| formula | space group | system | experiment | theory | remark | top optical phonon [cm-1] |
|---|---|---|---|---|---|---|
| K2MgZnSTe2 | Cm | - | - | DFT (PBEsol) | without LO-TO splitting | 387 |
| MgRuGa | Pmmm | +0.8% biaxial strain in the (100) plane | - | MACE-MPA-0 (machine-learned potential) | without LO-TO splitting | 262 |
| Mn2B2Si | Cmmm | -2.4% equibiaxial strain in (001) | - | DFT-LDA | without LO-TO splitting | 1037 |
| BeCd3S4 | I-42m | - | - | PET-OMAD-S (machine-learned potential) | without LO-TO splitting | 501 |
| La2InCd | P4/mmm | - | - | PET-OMat-S (machine-learned potential) | without LO-TO splitting | 102 |
| TiSiC2 | P-4m2 | at 15 GPa | - | DFT (PBEsol) | without LO-TO splitting | 821 |
| BaIn2Ga2 | I4/mmm | - | - | hybrid DFT (HSE06) | without LO-TO splitting | 210 |
| MgCu2Al3 | P4/mmm | - | - | DFT (PBEsol) | without LO-TO splitting | 282 |
| ScSbO4 | Cmmm | +1.6% uniaxial strain along [010] | - | DFT (PBEsol) | without LO-TO splitting | 750 |
| AsGaO2S | P4mm | - | - | DFT-LDA | without LO-TO splitting | 614 |
| n = 2 Ruddlesden–Popper Sr3Ti2O7 | - | -1.6% equibiaxial strain in (001) | - | DFT (r2SCAN) | without LO-TO splitting | 671 |
| LiSr2AsO | P4/mmm | - | - | DFT (PBEsol) | without LO-TO splitting | 347 |
| MgLa2GeO6 | R-3 | at 5 GPa | - | DFT (r2SCAN) | without LO-TO splitting | 757 |
| RbMgTlF4 | I4mm | - | - | r2SCAN+D4 | without LO-TO splitting | 444 |
| Cu2IrAg | P4/mmm | - | - | DFT (PBEsol) | without LO-TO splitting | 247 |
| YBiO4 | P2/c | - | - | PET-OMat-S+D3(BJ) (machine-learned potential) | without LO-TO splitting | 607 |
| CaCuO2 | P4/mmm | +0.75% uniaxial strain along [110] | CaCuO2 (infinite-layer, P4/mmm): highest zone-centre phonon = 573 cm⁻¹ (film, 300 K, infrared reflectivity) | DFT-LDA | without LO-TO splitting | 624 |
| Rh2CuV | Fm-3m | lattice parameters set to Rh2CuPb values | - | hybrid DFT (HSE06) | without LO-TO splitting | 163 |
| SrLa2Ag | P4mm | - | - | SG4 | without LO-TO splitting | 110 |
| Be3Hg2ZnSe6 | P3m1 | on the lattice of Be3Hg2ZnS6 | - | DFT (r2SCAN) | without LO-TO splitting | 646 |
| ZrHfNiSi3 | Amm2 | lattice parameters set to ZrTiNiSi3 values | - | PET-OMat-S (machine-learned potential) | without LO-TO splitting | 401 |
| Hf3N4 | R-3m | - | - | DFT (PBEsol) | without LO-TO splitting | 718 |
| CdZn4Se4Te | R3m | +1.6% equibiaxial strain in (11-20) | - | DFT (r2SCAN) | without LO-TO splitting | 225 |
| Sc2YAlN4 | P4mm | - | - | hybrid DFT (HSE06) | doubtful: two programs disagree under PBEsol; without LO-TO splitting | 795 |
| BaAl2Ge2O8 | P-3 | - | - | PET-OMat-S (machine-learned potential) | without LO-TO splitting | 1036 |
| InNiSn | P4/nmm | - | - | MACE-MPA-0 (machine-learned potential) | without LO-TO splitting | 171 |
| ZrSHCl | R3m | +2.4% [1-100] uniaxial strain, lateral dimensions fixed | - | rVV10 | without LO-TO splitting | 1265 |
| SrMgO2 | P3121 | - | - | SevenNet-0 (machine-learned potential) | without LO-TO splitting | 611 |
| Ca8N2P2TeSe | Amm2 | - | - | MACE-MPA-0 (machine-learned potential) | without LO-TO splitting | 455 |
| LiSr2CuO4 | P4/mmm | - | - | optB86b-vdW | without LO-TO splitting | 567 |
| Ti2NbSi2 | P4/mbm | +3% uniaxial strain along [110], other dimensions held | - | DFT (PBEsol) | without LO-TO splitting | 460 |
| Ti2SiSn | I-4m2 | on the lattice of Ti2AlSn | - | hybrid DFT (HSE06) | without LO-TO splitting | 281 |